Simulation summary

formula  space group  functional  position of the strongest infrared absorption line [1/cm]  integrated molar absorption coefficient of the strongest IR line [km/mol per formula unit]  summed intensity of all IR-active modes per unit volume [km/mol per Å³]  strongest IR peak intensity normalized to the sum of all IR intensities [%]  frequency of the highest optical mode at q = 0 neglecting LO–TO splitting [1/cm]  lab value
MoO3  I23, No. 197  r²SCAN+U  731  5988  143.89  78  1005  MoO3 (orthorhombic alpha, Pnma): highest zone-centre phonon 994 cm⁻¹ (powder, micro-Raman)